Ga2SnTe4 (space group I-4m2), under an applied pressure of 4 GPa by DFT-LDA -> computed bandgap energy 0.00 eV
Ge3Si8Sn (space group P3m1) by GFN1-xTB (tight binding) -> bulk modulus K 75 GPa
AlCdGa3MgS8 (space group R3m) by DFT (PBEsol) -> m_e* 0.51 mₑ
As2Se3 (space group C2/m) by PET-OMat-S+D3(BJ) (machine-learned potential) -> cell volume per atom 23.2 A^3/atom; vs measured: volume = 23.13 Å³/atom (diffraction)
O6Sr2TiZr (space group P4/mmm) by DFT (PBEsol) -> cell volume per atom 12.9 A^3/atom
AsO6Pb2V (space group P4/mmm) by DFT (PBE) -> computed bandgap energy 0.00 eV
PtSi (space group P213) by DFT (PBEsol) -> a 4.899 Å, density 12.61 g/cm³, average nearest-neighbor distance 2.446 Å, smallest separation between any platinum atom and another atom 2.446 Å; vs measured: PtSi (orthorhombic, Pnma): density = 12.47 g/cm³
O4SiTi (space group P-6m2) by DFT (PBEsol) -> computed bandgap energy 4.07 eV
Br5CsIPdRb (space group Imm2) by rev-vdW-DF2 -> bulk modulus K 15 GPa
CdO4SiZn (space group Imma) by HSE06@PBE -> computed bandgap energy 3.36 eV
rhombohedral S2W, -1.2% (0001) biaxial strain by HSE06@PBE -> computed bandgap energy 1.38 eV; vs measured: unstrained S2W (3R, R3m): optical gap = 2.07 eV
GeHfO4 (space group P-6m2) by DFT (PBEsol) (remark: doubtful) -> orientationally averaged effective hole mass (harmonic average) 2.721 mₑ
In3Mg (space group P4/mmm), Cmmm symmetry prior to relaxation by DFT (PBE) -> density of states within about 0.2 eV of the Fermi energy 0.468 states/eV per atom, modulus of rigidity (Hill average) 10.28 GPa, E_VRH 28.16 GPa, C11 53.27 GPa, C12 25.54 GPa, C13 28.65 GPa
SeTe7V3W (space group Pm), with the lattice vectors of WMo3SeTe7 by DFT-LDA -> density of states within about 0.4 eV of the Fermi energy 0.761 states/eV per atom
Ge2Si6VW3 (space group Cm), -1% (100) biaxial strain by PET-OMat-S (machine-learned potential) -> strain-induced change in total energy 3.622 meV atom⁻¹, mean in-plane stress (negative in compression) -4.276 GPa
Ga2N3Y (space group C2/c) by r2SCAN meta-GGA -> cell volume per atom 11.4 A^3/atom